Calculated properties

formula, space group, case, functional, remark, result, experiment
Sc₅Si₃, P6₃/mcm, "Sb atom occupying a Sc lattice site (15-fold site), site fraction 1/20", HSE, doubtful: it includes the strain energy of another functional's geometry, substitutional energy 1.91 eV, -
La6Sb3As2Te, C2/m, "neutral As vacancy, 36-atom cell, from the pure elements", r2SCAN+SOC, doubtful: it includes the strain energy of another functional's geometry, formation energy 4.30 eV, -
(100)-oriented Ta₅Pt surface, C2/m, 9.6 Å thick, SG4, -, calculated band gap E_g 0.00 eV, -
(101̄0)-oriented WB₄ surface, P6₃/mmc, 5.1 Å thick, r2SCAN+SOC, doubtful: it includes the strain energy of another functional's geometry, E_surf 2.78 J/m2, -
ordered Ba₂SiTe₃.₅S₀.₅, Pm, -, DFT-LDA, doubtful: it includes the strain energy of another functional's geometry, formation enthalpy -1.12 eV/atom, -
(101̄0)-oriented ScCuIn surface, P6̄2m, 6.3 Å thick, HISS, -, calculated band gap E_g 0.00 eV, -
NaAgGaAlO₄, I4̄, -, DFT-LDA, -, electron effective mass 0.33 m_e, -
(010)-oriented ordered HfZr₀.₅Ti₀.₅N surface, Amm2, 11.2 Å thick, HSE, -, DOS near E_F (about ±0.2 eV) 0.479 states/eV per atom, -
BaSrPd2Zn2, P-3m1, "neutral Sr-on-Ba antisite, 24-atom cell", HSE, -, DOS near E_F (about ±0.4 eV) 0.335 states/eV per atom, -
LiH₃NI, P2₁, "neutral H vacancy (site 3 of 3), periodic cell with 24 atoms", PBE0, "doubtful: differences from other cells or methods may come from unequal k-meshes, smearings or other settings", maximum atom-resolved spin moment 0.641 μB, -
Zr₄Ta₂SiC₄, C2/m, -, GGA-PBEsol, -, formation enthalpy -0.63 eV/atom, -
(110)-oriented CdS surface, P4₂/mnm, 7.5 Å thick, r2SCAN+SOC, -, work function φ 4.85 eV, CdS (P63mc): work function 4.7 eV
(100)-oriented HfTiSi surface, P4/nmm, 11.2 Å thick, GGA-PBEsol, -, E_surf 2.50 J/m2, -
Tl₂TeCl₂Br₄, C2/m, -, HSE, -, electron effective mass 0.58 m_e, -
CuNb₂Sb₃, P4̄m2, -, WC, -, DOS near E_F (about ±0.4 eV) 0.597 states/eV per atom, -
CuSbS₂, P1̄, -, DD-r2SCANH, -, calculated widest gap in the density of states around E_F 1.627 eV; calculated gap between the highest occupied and lowest unoccupied levels 1.627 eV, "CuSbS2 (Pnma): band gap 1.5 eV (direct, p-type)"
CaLa₃InSnGe₄, Pm, -, SevenNet-l3i5 (machine-learned potential), -, compression modulus 55 GPa, -
(100)-oriented BaSF surface, C2/m, 8.8 Å thick, vdW-DF3-opt1, -, calculated band gap E_g 1.81 eV, bulk BaSF (C2/m): band gap 2.7 eV (optical reflectance)
bcc V, -, "substitutional Pd, site fraction 1/32", GGA-PBEsol, -, DOS near E_F (about ±0.4 eV) 1.460 states/eV per atom, -
Sc5ZrSb6, C2/m, "neutral Sc vacancy (site 2 of 3), 48-atom cell, from the pure elements", PET-OMAD-S (machine-learned potential), -, formation energy 3.00 eV, -
AgCd₃PS₆, Cc, -, WC, -, calculated widest gap in the density of states around E_F 1.452 eV; calculated gap between the highest occupied and lowest unoccupied levels 1.452 eV, -
La₂GeI₂, -, "Br atom occupying an I lattice site in a sheet, site fraction 1/14", GGA-PBEsol, doubtful: the result may have an error that comes from the set-up or the analysis, VBM depth below vacuum 4.82 eV, -
(112̄0)-oriented Li₃CuCl₄ surface, R3m, 5.7 Å thick, PBEsol+U, doubtful: it includes the strain energy of another functional's geometry, E_surf 0.21 J/m2, -
ordered GaSb₀.₂₅As₀.₇₅, Amm2, -, HSE, doubtful: it includes the strain energy of another functional's geometry, alloy formation enthalpy from the P42/mnm parent compounds GaAs and GaSb 26.12 meV per atom, -